Calculations on In3AgK2Se6 (C2/c, no. 15) with r2SCAN+rVV10 yield a unit-cell parameter a of 11.674 angstrom, a unit-cell edge length b of 11.668 angstrom, a c lattice constant of 21.268 angstrom and a unit-cell angle β of 98.10 deg.
With revPBE+D3, we obtain for CdO (Fm-3m) a unit-cell parameter a of 4.727 angstrom. In the lab, it shows a = 4.689 Å (cubic, 300 K).
With HSE06+D3, we obtain for WCaSr2O6 (P2_1/c, no. 14) a unit-cell parameter a of 5.699 angstrom, a unit-cell edge length b of 5.819 angstrom, a c lattice constant of 9.921 angstrom and a unit-cell angle β of 125.19 deg. In experiments on WCaSr2O6 (P21/c), a = 5.77, b = 5.854 Å (powder X-ray diffraction, on the paper's own axes).
With r²SCAN, we obtain for wurtzite CdS a unit-cell parameter a of 4.167 angstrom. Experiment gives it a = 4.135, c = 6.749 Å (wurtzite, from (10-10) surface unit mesh, LEED intensity analysis).
Calculations on NdPO4 (P2_1/c, no. 14) with revTPSS yield a unit-cell parameter a of 6.394 angstrom, a unit-cell edge length b of 6.990 angstrom, a c lattice constant of 8.154 angstrom and a unit-cell angle β of 126.01 deg. When it is measured, b = 6.95 Å (diffraction, on the paper's own axes).
Calculations on Ca4LaO(BO3)3 (Cm) with revPBE+D3 yield a unit-cell parameter a of 8.150 angstrom, a unit-cell edge length b of 16.102 angstrom, a c lattice constant of 3.626 angstrom and a unit-cell angle β of 101.29 deg. In the lab, Ca4LaO(BO3)3 (Cm) shows a = 8.168, b = 16.081, c = 3.63 Å (X-ray diffraction, on the paper's own axes).
With HSE06, we obtain for perovskite KCuF3 (I4/mcm) a unit-cell parameter a of 5.943 angstrom and a c lattice constant of 7.841 angstrom. Experiment gives it a = 5.828, c = 7.822 Å (tetragonal distorted perovskite, 78 K).
With r²SCAN, we obtain for alpha-IrV (Cmmm, no. 65) a unit-cell parameter a of 5.747 angstrom, a unit-cell edge length b of 6.731 angstrom and a c lattice constant of 2.811 angstrom. In experiments on it, a = 5.791, b = 6.756, c = 2.796 Å (diffraction, on the paper's own axes).
Calculations on CuBaTeF (P4/nmm, no. 129) with vdW-DF-cx yield a unit-cell parameter a of 4.396 angstrom and a c lattice constant of 9.215 angstrom. In experiments on CuBaTeF (P4/nmm), a = 4.43, c = 9.371 Å (cell quoted from ICSD entry 245624).
With vdW-DF-cx, we obtain for LiGaSe2 (Pna21) a unit-cell parameter a of 6.880 angstrom, a unit-cell edge length b of 8.274 angstrom and a c lattice constant of 6.596 angstrom. Experimentally, LiGaSe2 (Pna21) has a = 6.832, b = 8.237, c = 6.535 Å (diffraction, on the paper's own axes).
Calculations on zinc-blende AlP (F-43m) with r2SCAN+D3 yield a unit-cell parameter a of 5.457 angstrom. Experiment gives AlP (F-43m) a = 5.467 Å.
Calculations on inverse spinel In2MgS4 (Imma, no. 74) with PBE+D3 yield a unit-cell parameter a of 7.639 angstrom, a unit-cell edge length b of 7.554 angstrom and a c lattice constant of 10.697 angstrom.
Calculations on Lu7CsS11 (Cmce, no. 64) with HSE06 yield a unit-cell parameter a of 15.344 angstrom, a unit-cell edge length b of 13.429 angstrom and a c lattice constant of 18.906 angstrom. Experimentally, it has a = 15.228, b = 13.357, c = 18.777 Å (293 K, diffraction, on the paper's own axes).
Calculations on PdK2Se10 (Pbam, no. 55) with optB86b-vdW yield a unit-cell parameter a of 8.254 angstrom, a unit-cell edge length b of 16.359 angstrom and a c lattice constant of 11.003 angstrom.
Calculations on CsCl-type IrY with HSE06+D3 yield a unit-cell parameter a of 3.356 angstrom. As measured, IrY (Pm-3m) has a = 3.4 Å (diffraction).
Calculations on CdCs2Ge3Se8 (P2_12_12_1, no. 19) with rVV10 yield a unit-cell parameter a of 7.789 angstrom, a unit-cell edge length b of 12.528 angstrom and a c lattice constant of 18.173 angstrom. Experiment gives it a = 7.705, b = 12.682, c = 17.821 Å (293 K, diffraction, on the paper's own axes).
Calculations on FeNdO3 perovskite with vdW-DF2 yield a unit-cell parameter a of 5.809 angstrom, a unit-cell edge length b of 7.930 angstrom and a c lattice constant of 5.561 angstrom. Experiment gives it a = 5.589, b = 7.762, c = 5.449 Å (293 K, diffraction, on the paper's own axes).
Calculations on mullite-type Mn2BiO5 with vdW-DF-cx yield a unit-cell parameter a of 7.438 angstrom, a unit-cell edge length b of 8.570 angstrom and a c lattice constant of 5.708 angstrom. Measurements on it find a = 7.54, b = 8.534, c = 5.766 Å (diffraction, on the paper's own axes).
With PBE, we obtain for WB4 (P6_3/mmc, no. 194) a unit-cell parameter a of 2.956 angstrom and a c lattice constant of 11.000 angstrom.
With r²SCAN, we obtain for Y5Pb3 (P63/mcm) a unit-cell parameter a of 9.032 angstrom and a c lattice constant of 6.662 angstrom.
Calculations on Ga4Pb4GeS12 (P-42_1c, no. 114) with PBEsol yield a unit-cell parameter a of 12.668 angstrom and a c lattice constant of 6.023 angstrom. Experimentally, it has a = 12.673, c = 6.128 Å.
With vdW-DF-cx, we obtain for CaWO4 (I41/a) a unit-cell parameter a of 5.231 angstrom and a c lattice constant of 11.291 angstrom. As measured, it has a = 5.243, c = 11.376 Å (scheelite, single crystal, single-crystal X-ray diffraction).
Calculations on B2 MgLa with optB86b-vdW yield a unit-cell parameter a of 3.931 angstrom. As measured, it has a = 3.965 Å (CsCl type, 298 K).
Calculations on cubic Laves phase Ru2La with r2SCANh yield a unit-cell parameter a of 7.716 angstrom. Experiment gives Ru2La (Fd-3m) a = 7.702 Å (cubic Laves phase, MgCu2 type).